Computed values

tetragonal BaMn2P2 in I4/mmm, no. 139
functional: r2SCAN
phonon cutoff frequency: 335 cm-1
highest long-wavelength LO phonon frequency ω_LO: 335 cm-1
centroid of the phonon DOS: 188 cm-1
Debye temp. (from avg. phonon frequency): 360 K
largest phonon band gap: 54 cm-1
zero-point energy correction: 34.9 meV per atom
expt.: Debye temperature = 348 K (ThCr2Si2-type tetragonal, single crystal, calorimetric, low-temperature heat capacity)

Bi4CrS7 in C2/m
functional: r2SCAN
remark: has imaginary modes; may be too low, without LO-TO splitting
phonon cutoff frequency: 329 cm-1

La2MgHfO6 in P21/c
functional: r2SCAN
phonon cutoff frequency: 695 cm-1
centroid of the phonon DOS: 311 cm-1
Debye temp. (from avg. phonon frequency): 596 K
largest phonon band gap: 54 cm-1
zero-point energy correction: 57.8 meV per atom
gravimetric heat capacity at constant volume (298 K): 0.350 J/(g K)

orthorhombic La2YAgS5 in Cmc21, no. 36
functional: r2SCAN
phonon cutoff frequency: 339 cm-1
highest long-wavelength LO phonon frequency ω_LO: 339 cm-1
centroid of the phonon DOS: 171 cm-1
Debye temp. (from avg. phonon frequency): 329 K
largest phonon band gap: 0 cm-1
zero-point energy correction: 31.8 meV per atom

CsWCl6 in C2/c
functional: r²SCAN+U+rVV10
phonon cutoff frequency: 375 cm-1
centroid of the phonon DOS: 160 cm-1
Debye temp. (from avg. phonon frequency): 306 K
largest phonon band gap: 63 cm-1
zero-point energy correction: 29.7 meV per atom
gravimetric heat capacity at constant volume (298 K): 0.352 J/(g K)

Bi4SnSe7 in P-3m1
functional: r²SCAN+rVV10
phonon cutoff frequency: 181 cm-1
centroid of the phonon DOS: 101 cm-1
Debye temp. (from avg. phonon frequency): 193 K
largest phonon band gap: 0 cm-1
zero-point energy correction: 18.7 meV per atom
gravimetric heat capacity at constant volume (298 K): 0.194 J/(g K)

chalcophanite (ZnMn3O7·3H2O)
functional: r²SCAN+U+rVV10
phonon cutoff frequency: 3589 cm-1
highest long-wavelength LO phonon frequency ω_LO: 3589 cm-1
centroid of the phonon DOS: 795 cm-1
Debye temp. (from avg. phonon frequency): 1524 K
largest phonon band gap: 1868 cm-1
zero-point energy correction: 147.8 meV per atom

monoclinic ZnP3O9 in Cc, no. 9
functional: r2SCAN
remark: may be too low, without LO-TO splitting
phonon cutoff frequency: 1178 cm-1

L12 Ni3Cu
functional: r2SCAN
phonon cutoff frequency: 302 cm-1
centroid of the phonon DOS: 204 cm-1
Debye temp. (from avg. phonon frequency): 391 K
largest phonon band gap: 0 cm-1
zero-point energy correction: 37.9 meV per atom
gravimetric heat capacity at constant volume (298 K): 0.383 J/(g K)

wurtz-stannite Ag2ZnSiS4
functional: r2SCAN
phonon cutoff frequency: 549 cm-1
highest long-wavelength LO phonon frequency ω_LO: 549 cm-1
centroid of the phonon DOS: 216 cm-1
Debye temp. (from avg. phonon frequency): 414 K
largest phonon band gap: 76 cm-1
zero-point energy correction: 40.1 meV per atom

monoclinic Cu2HgSnTeS3 in Cm, no. 8
functional: r2SCAN
remark: may be too low, without LO-TO splitting
phonon cutoff frequency: 329 cm-1

m-LaVO4
functional: r2SCAN
phonon cutoff frequency: 947 cm-1
highest long-wavelength LO phonon frequency ω_LO: 943 cm-1
centroid of the phonon DOS: 370 cm-1
Debye temp. (from avg. phonon frequency): 710 K
largest phonon band gap: 281 cm-1
zero-point energy correction: 68.8 meV per atom